Calculated properties

With DFT (PBE), we obtain for orthorhombic intermetallic WMoRuCo (Pmmm) (same cell size and shape as NbMoRuCo) an electronic density of states near the Fermi level (within about 0.2 eV) of 0.850 states/eV per atom, an average vF of 4.973 10⁵ m/s and a largest atomic spin magnetic moment of 0.001 μB. Calculations on HfNbO4 (Pc) with SevenNet-l3i5 (machine-learned potential) yield a lowest zone-centre optic mode frequency (negative when imaginary) of 70.79 cm⁻¹. With optB86b-vdW, we obtain for TaVS5 (P21/m) a cell volume per atom of 26.0 A^3/atom. Calculations on cubic ordered Ta0.5Nb0.5Co2 (F-43m) (ε_[001] = -1.6%, uniaxial) with DFT (PBE) yield a cell volume per atom of 12.6 A^3/atom. With HSE03, we obtain for SnGe (P63mc) a calculated E_gap of 0.00 eV. Calculations on an ultrathin sheet of BiSb5Se3Te6 (-0.75% uniaxial strain along the shortest lattice vector) with DFT (PBEsol) yield a strain energy Es of 0.352 meV atom⁻¹ and a uniaxial stress (tension positive) of -0.489 N/m. With RPBE, we obtain for monoclinic ordered In0.75Al0.25N (Cm) ((001) plane strained biaxially by -1.5%) a conduction-band effective mass of 0.07 mₑ. Calculations on monoclinic Sc2Al3BN6 (Cm) with DFT (PBEsol) yield an average of the 4 shortest interatomic distances from the Sc site of 2.068 Å. Calculations on orthorhombic intermetallic Fe3Co2Ni (Cmmm) ((010) plane strained biaxially by +0.75%) with MACE-MPA-0 (machine-learned potential) yield a strain energy Es of 1.502 meV atom⁻¹ and a mean in-plane stress (negative in compression) of 2.716 GPa. With r2SCAN+SOC, we obtain for trigonal PtSiCSn (P3m1) an electronic density of states near the Fermi level (within about 0.2 eV) of 0.351 states/eV per atom. Calculations on wurtzite CdSe (P63mc) with DFT (PBEsol) yield a lattice parameter a of 4.311 Å, a unit-cell parameter c of 7.036 Å, a density of 5.612 g/cm^3 and an average nearest-neighbor distance of 2.638 Å. Experiment gives it a = 6.05 Å and a density of 5.6738 g/cm³ (wurtzite, 298 K, X-ray density). With DFT (PBEsol), we obtain for FeRhPtAl (Pmmm) (+3% uniaxial strain along [010], other dimensions held) a net magnetic moment μ of 0.95 μB/atom. Calculations on hexagonal cobalt telluride CoTe (P63/mmc) (same cell size and shape as CrTe) with LAK yield an electronic density of states near the Fermi level (within about 0.2 eV) of 0.892 states/eV per atom, an average vF of 2.985 10⁵ m/s, a spin polarization around the Fermi energy of -7.04 % and a largest atomic spin magnetic moment of 2.299 μB. With GFN1-xTB (tight binding), we obtain for In4NPAs2 (Pm) (+2.4% uniaxial strain along [010]) a cell volume per atom of 24.5 A^3/atom. With DFT (PBEsol), we obtain for cubic intermetallic YGa3 (Pm-3m) (at 10 GPa) a cell volume per atom of 16.8 A^3/atom. With PET-OMat-S (machine-learned potential), we obtain for tetragonal intermetallic Mn2PtPd5 (P4/mmm) ((110) plane strained biaxially by -0.8%) a strain energy Es of 1.531 meV atom⁻¹ and a mean in-plane stress (negative in compression) of -2.057 GPa. With DFT (PBEsol), we obtain for trigonal ordered In0.5Ga0.25Al0.25Sb (P3m1) an isotropic shear modulus μ (Hill approximation) of 23.10 GPa, an E_Hill of 59.23 GPa, a single-crystal elastic constant C11 of 77.76 GPa, a single-crystal elastic constant C12 of 31.85 GPa, a single-crystal elastic constant C13 of 23.30 GPa and a single-crystal elastic constant C33 of 95.49 GPa. Calculations on Bi (Im-3m) with DFT-LDA yield an electronic density of states near the Fermi level (within about 0.2 eV) of 0.669 states/eV per atom and an average vF of 13.26 10⁵ m/s. Calculations on orthorhombic TlSbTi2O6 (Amm2) with DFT (PBEsol) yield a hole eff. mass (directional harmonic avg.) of 0.585 mₑ. With LAK, we obtain for monoclinic yttrium scandium indium nitride YSc2InN4 (P2/m) ((001) plane strained biaxially by +3.6%) a conduction-band effective mass of 0.38 mₑ. With DFT (PBEsol), we obtain for Li2CdSrH6 (P4/mmm) (remark: doubtful: the cell is unstable against strain in DFT) a single-crystal elastic constant C11 of 89.49 GPa, a single-crystal elastic constant C12 of 27.27 GPa, a single-crystal elastic constant C13 of 26.58 GPa, a single-crystal elastic constant C33 of 109.8 GPa and a single-crystal elastic constant C44 of -30.08 GPa. With PET-OMat-S (machine-learned potential), we obtain for TaNb3As2P2 (Cm) (remark: without LO-TO splitting) a highest phonon wavenumber at q = 0 (without LO–TO splitting) of 364 cm⁻¹. Calculations on trigonal intermetallic NbCrMo (P3m1) (same cell size and shape as NbWMo) with WC yield an electronic density of states near the Fermi level (within about 0.2 eV) of 0.647 states/eV per atom and an average vF of 5.837 10⁵ m/s. With PBE+U, we obtain for EuNdRh2Zn2 (Pnma) an enthalpy of formation of -0.51 eV/atom. With PET-MAD-S 1.6+D3(BJ) (machine-learned potential), we obtain for hexagonal sodium strontium tin oxide Na2SrSnO4 (P-6m2) (ε_[0001] = -1.6%, uniaxial) a strain energy Es of 2.163 meV atom⁻¹ and a uniaxial stress (+ tensile, − compressive) of -2.933 GPa. Calculations on orthorhombic intermetallic AuIn4 (Ccce) ((001) plane strained biaxially by -0.75%) with DFT (PBE) yield a longest Au–X distance (X = first-shell neighbor) of 2.899 Å and a (001) out-of-plane strain of 0.601 %. Calculations on cubic CsPbCl3 ((111) plane strained biaxially by +1.6%) with DFT (PBE) yield a calculated E_gap of 2.16 eV. Calculations on CdHgZn2S4 (P3m1) with DFT (PBEsol) (remark: doubtful: it includes the strain energy of another functional's geometry) yield an enthalpy of formation of -0.57 eV/atom. Calculations on TiSn4S8Se2 (P3m1) with rev-vdW-DF2 (remark: doubtful: the gap is so narrow that the bands may be inverted) yield a hole eff. mass (directional harmonic avg.) of 0.568 mₑ. With PET-OMat-S (machine-learned potential), we obtain for orthorhombic intermetallic Ru3RhCo2Al6 (Cmmm) (remark: without LO-TO splitting) a highest phonon wavenumber at q = 0 (without LO–TO splitting) of 401 cm⁻¹. Calculations on orthorhombic iron nickel boride Fe3NiB2 (Fmm2) (ε_[001] = -3%, uniaxial) with MACE-MPA-0 (machine-learned potential) yield a strain energy Es of 9.325 meV atom⁻¹ and a uniaxial stress (+ tensile, − compressive) of -11.19 GPa. With DFT-LDA, we obtain for orthorhombic intermetallic CoFePtNi (Pmmm) a net magnetic moment μ of 1.29 μB/atom. Experiment gives Fe0.25Co0.25Ni0.25Pt0.25 (alloy, Fm-3m) a saturation moment per atom of 1.464 μB (magnetization isotherm at 50 K).